Simulation summary

Q: What does PET-MAD-S 1.6 (machine-learned potential) give for indium aluminum phosphide (In4AlP5) [Cm, monoclinic]?
A: The arithmetic mean of the Voigt and Reuss shear moduli is 33.47 GPa and the E_Hill is 86.13 GPa.

As measured, Ag3In (alloy, P63/mmc) has a Young's modulus of 82.3 GPa (303 K, nanoindentation).
Q: What does PET-OMAD-S (machine-learned potential) give for alpha′-Ag3In [Pm-3m, cubic]?
A: The arithmetic mean of the Voigt and Reuss shear moduli is 21.00 GPa, the E_Hill is 58.62 GPa, the E − E(P-6m2) is -87.45 meV atom⁻¹, the isotropic Poisson ratio (VRH) is 0.396, the longitudinal sound velocity v_l (polycrystalline) is 3.448 km/s and the v_t (polycrystal) is 1.431 km/s.

In the lab, CdS (P63mc) shows a shear modulus of 15 GPa and a Poisson's ratio of 0.364 (isotropic average of measured elastic constants). In the lab, CdS (hexagonal, P63mc) shows a Young's modulus of 42 GPa (293 K, polycrystal average from single-crystal data).
Task: estimate the GGA-PBEsol result for rock-salt CdS [Fm-3m, cubic].
Answer: arithmetic mean of the Voigt and Reuss shear moduli 42.54 GPa, E_Hill 109.8 GPa, elastic modulus C11 160.8 GPa, elastic modulus C12 50.15 GPa, elastic modulus C44 35.66 GPa and isotropic Poisson ratio (VRH) 0.290

Q: What does MACE-MPA-0 (machine-learned potential) give for Ge5Si9 [R3m, rhombohedral]?
A: The arithmetic mean of the Voigt and Reuss shear moduli is 45.80 GPa, the E_Hill is 115.3 GPa, the elastic modulus C11 is 150.0 GPa, the elastic modulus C12 is 50.42 GPa, the elastic modulus C13 is 39.23 GPa and the elastic modulus C33 is 159.8 GPa.